First-principles data

| compound | space group | system | method | remark | highest optical phonon frequency at Γ [cm-1] | experimental value |
|---|---|---|---|---|---|---|
| rocksalt SnTe | - | (111) biaxial strain, ε = -1% | PBEsol+SOC | without LO-TO splitting | 36 | unstrained SnTe (rock salt, Fm-3m): zone-centre TO phonon 3.2 meV, or 25.8 cm⁻¹ (4 K) |
| CaBaLi₂Sb₂ | P-3m1 | - | DFT (PBEsol) | without LO-TO splitting | 369 | - |
| tetragonal WO3 | P4/ncc | +3% uniaxial strain along [110] | PET-OMAD-S (machine-learned potential) | without LO-TO splitting | 1025 | - |
| Li₅H₄F | C2/m | - | r2SCAN meta-GGA | without LO-TO splitting | 1099 | - |
| ZnBaTe₂O₇ | Ama2 | at a pressure of 7.5 GPa | r2SCAN meta-GGA | without LO-TO splitting | 821 | - |
| Ca₂NaKI₂Br₄ | Amm2 | - | r2SCAN meta-GGA | without LO-TO splitting | 219 | - |
| GaV₂C | P6₃/mmc | (0001) biaxial strain, ε = +1.5% | SevenNet-0 (machine-learned potential) | without LO-TO splitting | 519 | - |
| MnPbSeTe | Pmn21 | - | r²SCAN+rVV10 | not the ground state; without LO-TO splitting | 216 | - |
| Ga₄NP₂Sb | P3m1 | [1-100] axis strained by +2%, remaining dimensions unchanged | DFT (PBEsol) | without LO-TO splitting | 583 | - |
| 3R-NbS₂ | R3m | +1.5% shear deformation between [11-20] and [0001] | GFN1-xTB (tight binding) | doubtful: it relaxed to a cell whose proportions differ from the given one's by over 8%; without LO-TO splitting | 344 | unstrained NbS2 (3-layer polytype, R3m): highest zone-centre phonon 450 cm⁻¹ (Raman spectroscopy) |
| VWSe₂Te₂ | P3m1 | - | r²SCAN+rVV10 | without LO-TO splitting | 334 | - |
| Sr₂BaS₃ | P-3m1 | - | PET-OMAD-S (machine-learned potential) | without LO-TO splitting | 255 | - |
| HfScP₂ | P4/mmm | - | HSE06 hybrid DFT | without LO-TO splitting | 364 | - |
| TlSe-type In₀.₅Ga₀.₅Te | - | at a pressure of 2 GPa | r2SCAN meta-GGA | without LO-TO splitting | 231 | - |
| GaAl₂Lu₂N₅ | R-3m | under uniaxial strain of -1.2% in the [1-100] direction | r2SCAN meta-GGA | without LO-TO splitting | 734 | - |
| Co₄MoTi₅ | P4/mmm | - | EAM (force field) | without LO-TO splitting | 268 | - |
| Al₃PtMg₃Si₂ | P-62m | - | DFT (PBEsol) | without LO-TO splitting | 347 | - |
| GaZnTiLi | Pmmm | - | HSE06 hybrid DFT | without LO-TO splitting | 386 | - |
| InAlSi2 | P4/mmm | - | PET-MAD-S 1.6 (machine-learned potential) | without LO-TO splitting | 355 | - |
| InAgAu₂ | C2/m | - | DFT (PBEsol) | without LO-TO splitting | 145 | - |
| A15 V₃Si | - | [110] axis strained by -3%, remaining dimensions unchanged | HSE06 hybrid DFT | without LO-TO splitting | 392 | - |
| OsKF₆ | R-3 | - | r2SCAN meta-GGA | without LO-TO splitting | 679 | - |
| RbK2NaBr4 | P2/m | +3% biaxial strain in the (001) plane, other dimensions held | r²SCAN+D3(BJ)-ATM | without LO-TO splitting | 140 | - |
| Al₂IrCu₃Ta₂ | P4mm | - | MACE-MPA-0 (machine-learned potential) | without LO-TO splitting | 289 | - |
| TiSc₄O₈ | C2/m | - | MACE-MPA-0 (machine-learned potential) | without LO-TO splitting | 678 | - |
| Cu2ZnI4 | I-42m | - | DFT-LDA | without LO-TO splitting | 184 | - |
| Li₆PO₅F | F-43m | - | SOGGA | without LO-TO splitting | 1027 | - |
| Ga₂BaSe₂Te₂ | Cccm | - | PET-OMAD-S (machine-learned potential) | without LO-TO splitting | 253 | - |
| HgCdMgSe₃ | Cm | - | r2SCAN meta-GGA | without LO-TO splitting | 278 | - |
| CuAl2AsS2 | I-4m2 | on the lattice of CuAl2AsSe2 | r2SCAN meta-GGA | without LO-TO splitting | 416 | - |
| AgCuPbGeS₃Se | P1 | - | DFT (PBEsol) | without LO-TO splitting | 377 | - |
| CuYP | P-6m2 | - | HSE06 hybrid DFT | without LO-TO splitting | 346 | - |